DFT results

formula & space group & case & method & result & measured \\
\hline
EuSe & Pm-3m & - & r²SCAN+rVV10 & theoretical density 7.53 g cm⁻³; ΔE vs. competing phases 287 meV per atom; E$_{coh}$ 4.62 eV atom⁻¹; electronic density of states at the Fermi level N(E$_{F}$) 0.24 per eV per atom & EuSe (Fm-3m): cohesive energy = 861.8 kJ/mol, or 4.466 eV per atom (atomisation enthalpy at 298.15 K, weighted average of three measurements, Knudsen effusion mass spectrometry); EuSe (cubic, Fm-3m): density = 6.455 g/cm³ \\
orpiment (As2S3) & P21/c & - & r²SCAN+rVV10 & mean atomic volume 23.6 Å^3/atom & volume = 23.14 Å³/atom (diffraction) \\
lutetium tantalate & I4$_{1}$/amd, No. 141 & - & DFT-r2SCAN & mean atomic volume 14.1 Å^3/atom & LuTaO4 (P2/c): volume = 11.92 Å³/atom (diffraction) \\
cesium tin bromide & I4/mcm, No. 140 & - & r²SCAN+rVV10 & mean atomic volume 38.0 Å^3/atom & - \\
RBBF & R32, No. 155 & - & DFT-HSE06 & calculated band gap 7.94 eV & optical gap = 7.75 eV (UV absorption edge) \\
B2 rhodium aluminide & - & - & DFT-r2SCAN & ΔH$_{f}$ -1.17 eV atom⁻¹ & formation enthalpy = -212.7 kJ/mol, or -1.102 eV/atom (powder, direct synthesis calorimetry) \\
Mn$_{2}$Zr & P6$_{3}$/mmc, No. 194 & - & DFT-r2SCAN & mean atomic volume 16.6 Å^3/atom & - \\
H2·H2O & P41212 & - & G0W0 with the Bethe-Salpeter equation (from r²SCAN) & energy of the lowest-lying direct excitonic state at the G₀W₀+BSE level 9.13 eV; calculated electron–hole binding energy counted in the optical gap E$_{opt}$ 3.03 eV & - \\
AsHfMo & Pnma, No. 62 & - & DFT-r2SCAN & magnetization M 0.00 Bohr magnetons per atom & - \\
BeLi$_{2}$O$_{2}$ & Amm2, No. 38 & - & r²SCAN+rVV10 & theoretical density 2.07 g cm⁻³; ΔE vs. competing phases 117 meV per atom; E$_{coh}$ 4.87 eV atom⁻¹ & - \\
CaPtSi & Pnma, No. 62 & - & DFT-PBE & mean atomic volume 18.9 Å^3/atom & - \\
CrHfSe$_{4}$Tl & P2/m, No. 10 & - & DFT-r2SCAN & ΔH$_{f}$ -1.09 eV atom⁻¹ & - \\
AlK$_{2}$NaSb$_{2}$ & Ibam, No. 72 & - & DFT-PBE & theoretical density 3.09 g cm⁻³; ΔE vs. competing phases -51 meV per atom; E$_{coh}$ 2.42 eV atom⁻¹ & - \\
K3Nb(O2)4 & I-42m & - & DFT-HSE06 & calculated band gap 4.63 eV & - \\
strontium yttrium ruthenate & P2$_{1}$/c, No. 14 & - & DFT-r2SCAN & max. AM spin splitting 0.11 eV; avg. altermagnetic splitting ΔE$_{avg}$ 0.014 eV; altermagnetic (AM) stabilisation energy ΔE = min(E$_{non}$-AM) − min(E$_{AM}$) 0.5 meV per magnetic atom & - \\
CdPd$_{2}$Tl & P4/mmm, No. 123 & - & DFT-r2SCAN & theoretical density 12.34 g cm⁻³; E$_{coh}$ 3.13 eV atom⁻¹; electronic density of states at the Fermi level N(E$_{F}$) 0.348 per eV per atom & - \\
As$_{4}$CsNdRu$_{4}$ & P4/mmm, No. 123 & - & DFT-PBEsol & ΔH$_{f}$ -0.56 eV atom⁻¹ & - \\
CrS$_{4}$V & C2/m, No. 12 & - & DFT-r2SCAN & theoretical density 2.94 g cm⁻³; ΔE vs. competing phases 105 meV per atom; E$_{coh}$ 4.19 eV atom⁻¹ & - \\
LuY2O4I & Amm2 & - & DFT-HSE06 & calculated lowest direct bandgap 5.58 eV; theoretical density 6.47 g cm⁻³; ΔE vs. competing phases 35 meV per atom & - \\
Li13Al2Si2 & R-3m & - & DFT-PBE & calculated band gap 0.00 eV & - \\
CrFeMn$_{3}$S$_{5}$ & C222$_{1}$, No. 20 & transition: Néel & r²SCAN linear response & paramagnetic Curie temperature θ$_{p}$ from linear-response theory -1416 K & - \\
tantalum dioxyfluoride & Pmma, No. 51 & - & DFT-r2SCAN & theoretical density 6.43 g cm⁻³; E$_{coh}$ 6.85 eV atom⁻¹ & - \\
GdZn$_{2}$ & Imma, No. 74 & - & DFT-PBE & bulk modulus 60 GPa & - \\
GeO$_{6}$Th$_{2}$ & C2/c, No. 15 & - & DFT-r2SCAN & theoretical density 8.54 g cm⁻³; ΔE vs. competing phases 34 meV per atom; E$_{coh}$ 7.02 eV atom⁻¹ & - \\